Computed values

| crystal | space group | system | measured | functional | remark | result |
|---|---|---|---|---|---|---|
| Ga4AlAs5 | Cm | neutral Ga vacancy (site 4 of 4), 30-atom cell, from the pure elements | - | PBE | - | E_f 3.4 eV |
| Fe | - | (001) film, roughly 8 Å in thickness, outermost Fe sites occupied by Ni | - | LDA | - | spin polarization P close to the Fermi level -2.88 %; largest single-site spin moment (m_max) 2.189 μB |
| NbS₂ | P6₃/mmc | sheet, 5-layer-thick film | - | PBE+D3(BJ) | - | average nearest-neighbor distance ⟨d_NN⟩ 2.464 angstrom; thickness excluding van der Waals radii 26.30 angstrom; average spacing between adjacent layers 5.790 angstrom |
| ordered Ge₀.₅Si₀.₅O₂ | F222 | - | - | PBEsol | - | electron effective mass 0.39 m0 |
| ordered Sc₀.₆Al₀.₄N | C2/m | - | - | SevenNet-0+D3(BJ) (machine-learned potential) | without LO-TO splitting | highest phonon wavenumber at q = 0 (without LO–TO splitting) 709 cm-1 |
| trigonal Se | - | neutral Va_Se defect, cell size N_atoms = 27 | undoped Se (hexagonal, P3121): band gap 1.74 eV (300 K) | HSE06+D3(BJ) | - | theoretical largest energy gap near the Fermi level 0.624 eV; theoretical energy of the lowest unoccupied state relative to the highest occupied state 0.078 eV |
| Zr₂TiN₃ | P3̄m1 | Mn_Ti defect, 1 out of 4 | - | PBEsol | - | unit-cell edge length a 3.162 angstrom; c 7.660 angstrom; average bond length at the dopant site (6 nearest neighbors) 2.218 angstrom; relative change in mean atomic volume 0.544 % |
| MgSc₂S₄ | I4₁/amd | Ti_Sc defect, 1 out of 8 | undoped MgSc2S4 (Fd-3m): band gap 3.0 eV (powder, 300 K, optical) | PBEsol | doubtful: the moment doesn't fit the electron count, so bands are partly filled on this k-mesh | theoretical largest energy gap near the Fermi level 1.060 eV; theoretical energy of the lowest unoccupied state relative to the highest occupied state 0.000 eV |
| wurtzite ZnSe | - | - | volume 22.39 Å³/atom (diffraction) | PBEsol | - | volume per atom 22 Å3/atom |
| YRh₂ | Fd3̄m | - | - | PW91 | - | average DOS within approximately ±0.4 eV of the Fermi level 0.692 states/eV per atom |
| fcc Ti | - | - | Ti (fcc, Fm-3m): a = 4.02 Å (film, nanostructure, nanocrystalline, initial growth stage, ion-beam sputtered); Ti (phase not stated): density 4510 kg/m³ (100 K) | PBE | - | unit-cell edge length a 4.105 angstrom; volumetric mass density 4.596 g/cc; average nearest-neighbor distance ⟨d_NN⟩ 2.903 angstrom; mean interatomic distance between titanium and its 12 nearest neighbouring atoms 2.903 angstrom |
| CuAl2-type FeSn₂(101) slab | - | t_film = 8.1 Å | - | r2SCAN | not the ground state; doubtful: it includes the strain energy of another functional's geometry | surface energy σ 0.7 J/m2 |
| ZrSSe | - | sheet | - | PBE | - | EA 5.1 eV |
| fluorite-type TiH₂(111) slab | - | t_film = 12.8 Å | - | optB88-vdW | - | WF 4.4 eV |
| Rb₃As₅O₉ | P31m | neutral Va_Rb defect, 34-atom supercell, referenced to the pure elements | - | PBE+D4 | doubtful: it includes the strain energy of another functional's geometry | E_f 4.3 eV |
| In4AlP5 | R3m | - | - | GFN1-xTB (tight binding) | - | bulk modulus B 68 GPa |